With DFT (PBE), we obtain for trigonal Se in No. 152 (remark: doubtful: it relaxed to a cell whose proportions differ from the given one's by over 8%) a calculated direct band gap of 0.598 eV. When it is measured, the smallest direct gap is 1.95 eV (at an unstated temperature).
Calculations on ordered Mg₀.₅Zn₀.₅Te in No. 156 (+3% biaxial strain in the (11-20) plane) with CHGNet 0.3.0 (machine-learned potential) yield a volume of 32.4 Å3/atom.
With DFT (PBEsol), we obtain for BaSrZr2O6 in Amm2 (+1.5% biaxial strain in the (001) plane) a volume of 14.7 Å3/atom.
Calculations on MgBi₂O₅ in No. 63 with PW91 yield a density of states within about 0.4 eV of the Fermi energy of 0.306 states/eV per atom.
Calculations on a free-standing 2D crystal of Sb₂Ge₃O₉ with DFT (PBEsol) yield a CBM effective mass of 5.50 m0.
With r2SCAN meta-GGA, we obtain for CuGaSiO₄ in No. 9 (+0.5% biaxial strain in the (001) plane) (remark: doubtful) a hole conductivity effective mass (directional harmonic mean) of 4.896 m0.
Calculations on Sr2Hf2O5Te in I422 (at 2 GPa) with PET-MAD-S 1.6 (machine-learned potential) yield a volume of 16.3 Å3/atom.
With r2SCAN+D3(BJ), we obtain for Mo₂SSe₂Te in No. 8 (+2.4% uniaxial strain along [001]) a unit-cell parameter a of 26.86 Å, a lattice parameter b of 3.305 Å, a c-axis length of 5.887 Å, a crystallographic density Dx of 6.639 g cm⁻³, a mean NN distance of 2.522 Å and a smallest first-neighbour distance of tellurium of 2.692 Å.
Calculations on Al₂NP in No. 156 with r2SCAN meta-GGA yield a minimum optical phonon frequency ω_min at the Γ point (imaginary modes negative) of 159.5 1/cm.
With PET-OMat-S (machine-learned potential), we obtain for GaAlN2 in I41/amd a volume of 9.1 Å3/atom.
With r2SCAN meta-GGA, we obtain for NaLiNb₂O₆ in No. 65 a calculated direct band gap of 2.452 eV.
Calculations on Hf₂ZrTiO₈ in No. 21 (+1.5% biaxial strain in the (001) plane) with PET-MAD-S 1.6+D3(BJ) (machine-learned potential) yield a strain energy per atom of 3.298 meV/atom and an avg. in-plane stress (+ = tension) of 2.652 GPa.